{"compound": "wurtzite-stannite Li2CdGeS4", "method": "r2SCAN meta-GGA", "cell volume per atom [Å^3/atom]": 21.3, "expt.": "volume = 21.10 Å³/atom (296 K, diffraction)"}
{"compound": "NpRu2Si2", "space_group": "I4/mmm, #139", "method": "DFT (PBE)", "largest local moment [Bohr magnetons]": 3.45, "magnetization [T]": 0.50, "abs(P(EF)) [%]": 29, "FM stabilisation energy against the most favourable competing order [meV per magnetic atom]": 13, "expt.": "ordered moment = 1.5 μB (for Np)"}
{"compound": "LaPt4B4", "space_group": "P42/n, #86", "method": "DFT (PBE)", "cell volume per atom [Å^3/atom]": 14.0}
{"compound": "BaIn2Se4", "space_group": "I422, #97", "method": "r2SCAN meta-GGA", "crystal density [g/cm3]": 5.08, "formation energy with respect to competing phases [meV per atom]": 30, "cohesive energy [eV/atom]": 3.66}
{"compound": "InAlSi2O6", "space_group": "Cc, #9", "method": "r2SCAN meta-GGA", "net magnetic moment μ [μ_B/atom]": 0.00}
{"compound": "H6Si2O", "space_group": "P21, #4", "method": "r²SCAN+D4", "formation energy [eV/atom]": -0.46}
{"compound": "CoMoAs2O6", "space_group": "I-42d, #122", "method": "r²SCAN+U", "formation energy [eV/atom]": -1.51}
{"compound": "PbRu2O6", "space_group": "P-31m, #162", "method": "r2SCAN meta-GGA", "net magnetic moment μ [μ_B/atom]": 0.00}
{"compound": "V2IrB2", "space_group": "P4/mbm", "method": "r2SCAN meta-GGA", "formation energy [eV/atom]": -0.70}
{"compound": "CdZnMnTe3", "space_group": "Imm2, #44", "method": "r2SCAN meta-GGA", "formation energy [eV/atom]": -0.56}
{"compound": "CsPbAsO4", "space_group": "Pnma, #62", "system": "compare: structure", "method": "RPBE against the same structure", "E − E_ref (RPBE, ref: lower-energy structure in the trial report) [meV per atom]": 81}
{"compound": "Mn2SbO6", "space_group": "P42/mnm, #136", "method": "r²SCAN+rVV10", "largest local moment [Bohr magnetons]": 3.00, "magnetization [T]": 0.88, "abs(P(EF)) [%]": 100, "FM stabilisation energy against the most favourable competing order [meV per magnetic atom]": 16}
{"compound": "V2O2(OH)3", "space_group": "Cm, #8", "method": "r²SCAN+U+rVV10", "cell volume per atom [Å^3/atom]": 8.5}
{"compound": "MgAl2Se4", "space_group": "R-3m", "method": "r2SCAN meta-GGA", "formation energy [eV/atom]": -1.14}
{"compound": "NaLa2NbO6", "space_group": "P21/c, #14", "method": "HSE06 hybrid DFT", "net magnetic moment μ [μ_B/atom]": 0.00}
{"compound": "Hf5Sn2Sb2", "space_group": "Cmcm, #63", "method": "r2SCAN meta-GGA", "crystal density [g/cm3]": 11.74, "formation energy with respect to competing phases [meV per atom]": 25, "cohesive energy [eV/atom]": 5.32, "DOS at the Fermi level [per eV per atom]": 0.31}
{"compound": "Pb2AlSbO6", "space_group": "Fm-3m, #225", "method": "r2SCAN meta-GGA", "computed lowest direct bandgap [eV]": 2.94}
{"compound": "Hg2Si2O5", "space_group": "C2, #5", "method": "r²SCANh", "cell volume per atom [Å^3/atom]": 17.3}
{"compound": "AlMo(BO3)2", "space_group": "R-3", "method": "r²SCAN+U", "net magnetic moment μ [μ_B/atom]": 0.00}
{"compound": "Al2VO4(PO4)", "space_group": "C2, #5", "method": "r²SCAN+U", "cell volume per atom [Å^3/atom]": 16.2}
{"compound": "NiRhBi", "space_group": "Pnma, #62", "method": "r2SCAN meta-GGA", "crystal density [g/cm3]": 12.44, "formation energy with respect to competing phases [meV per atom]": 265, "cohesive energy [eV/atom]": 3.99, "DOS at the Fermi level [per eV per atom]": 0.88}
{"compound": "ordered Sr0.5Ca0.5Te", "space_group": "Pnma, #62", "method": "DFT (PBE)", "crystal density [g/cm3]": 4.48, "formation energy with respect to competing phases [meV per atom]": 33, "cohesive energy [eV/atom]": 3.76}
{"compound": "spinel ZnCr2O4", "method": "r²SCAN+U", "net magnetic moment μ [μ_B/atom]": 0.00}
{"compound": "zuktamrurite (FeP2)", "method": "r2SCAN meta-GGA", "crystal density [g/cm3]": 5.19, "formation energy with respect to competing phases [meV per atom]": -38, "cohesive energy [eV/atom]": 4.25, "expt.": "density = 5.12 g/cm³ (X-ray)"}